First-principles data

| Formula | Symmetry | System | Functional | Remark | Result | lab value |
|---|---|---|---|---|---|---|
| PbHg2MgS4 | I-4, no. 82 | - | DD-RSH-CAM | - | computed band gap 2.27 eV | - |
| LiO2Cl | Cmcm, no. 63 | P = 3 GPa | DD-r²SCANH | - | computed band gap 6.57 eV | - |
| Ba2Rh2Zn | Immm, no. 71 | - | r²SCAN | - | density of states within about 0.2 eV of the Fermi level 0.370 states/eV per atom; Drude plasma energy (mean over directions) 3.509 eV; resistivity times mean free path, ρλ (mean over directions) 23.27 10⁻¹⁶ Ω m² | - |
| BaPbF4 | P4/mmm, no. 123 | - | PBEsol | without LO-TO splitting | highest zone-center phonon frequency 324 cm-1 | - |
| NaLi2LaBi2 | P-3m1, no. 164 | - | PBEsol | - | shear modulus (Hill average) 29.64 GPa; Young's modulus (Hill average) 70.34 GPa; elastic constant C11 82.68 GPa; elastic constant C12 15.51 GPa; elastic constant C13 19.67 GPa | - |
| In2Ga2PAs3 | P3m1, no. 156 | - | rSCAN | doubtful: the gap is so narrow that the bands may be crossed or inverted | computed smallest direct gap 0.122 eV | - |
| GaAl2P3 | Immm | - | WC | - | density of states within about 0.2 eV of the Fermi level 0.435 states/eV per atom | - |
| WRh5Al4 | P4/mmm, no. 123 | - | SevenNet-l3i5 (machine-learned potential) | - | formation energy -0.88 eV/atom | - |
| CoPtAl2 | Pmc2_1, no. 26 | keeping the CoCuAl2 lattice | HISS | - | net magnetic moment 0.33 μB/atom | - |
| Sc4Zr2ZnGaC2 | I4/mmm | - | PBEsol | doubtful: the cell and its end members may not have kept one structure | energy of mixing from Sc2ZrGaC and Sc2ZrZnC in the P4/mmm structure -12.22 meV/atom | - |
| RhGa | Pm-3m | on the lattice of CoGa | LDA | without LO-TO splitting | highest zone-center phonon frequency 296 cm-1 | - |
| Rb2MgThSe4 | P2/m, no. 10 | - | PBEsol | - | formation energy -1.44 eV/atom | - |
| A15 V3Sn | Pm-3n | - | CHGNet 0.3.0 (machine-learned potential) | - | volume 15.3 Å³/atom | volume 15.35 Å³/atom (diffraction) |
| Mg2Nb2Ti | I4/mmm, no. 139 | - | optB88-vdW | - | density of states within about 0.2 eV of the Fermi level 0.986 states/eV per atom | - |
| Zn6Te5S | Cm | - | r²SCAN+D3(BJ) | - | shortest distance from Te to its first shell of neighbours 2.604 Å; longest distance from Te to its first shell of neighbours 2.829 Å | - |
| body-centered cubic Mo | - | - | WC | - | density of states within about 0.4 eV of the Fermi level 0.649 states/eV per atom | - |
| Ag2SnCdCl6 | R3, no. 146 | - | MACE-MPA-0 (machine-learned potential) | without LO-TO splitting | highest zone-center phonon frequency 240 cm-1 | - |
| monoclinic GeAs | C2/m | - | r²SCAN+D3(BJ) | - | mean distance from Ge to its 4 nearest neighbours 2.453 Å | - |
| CsAgCaTe2 | I-4m2 | - | PBEsol | - | bulk modulus 19 GPa | - |
| KNa2Sb | Fm-3m, no. 225 | +1.6% (001) biaxial strain, out-of-plane dimension fixed | GW (G0W0@PBE) | - | computed smallest direct gap 1.406 eV | KNa2Sb (cubic, AlCu2Mn type, Fm-3m): band gap 1.0 eV (p-type) |
| ScPdCoIn | F-43m, no. 216 | - | PET-OMat-S (machine-learned potential) | - | shear modulus (Hill average) 41.27 GPa; Young's modulus (Hill average) 110.8 GPa; elastic constant C11 143.0 GPa; elastic constant C12 104.6 GPa; elastic constant C44 68.49 GPa; Poisson's ratio (Hill average) 0.343 | - |
| Ag2Cu3Ge | R-3m | - | r²SCAN+SOC | - | volume 14.1 Å³/atom | - |
| WRu2Zn | Fm-3m, no. 225 | P = 5 GPa | PBEsol+DMFT | - | largest lasting moment of a d shell in the paramagnet 0.000 μB; largest instantaneous moment of a d shell 1.458 μB; mass enhancement of the quasiparticles 1.065 | - |
| Ta7Mo | P4/mmm | - | optB88-vdW | - | density of states within about 0.2 eV of the Fermi level 1.254 states/eV per atom | - |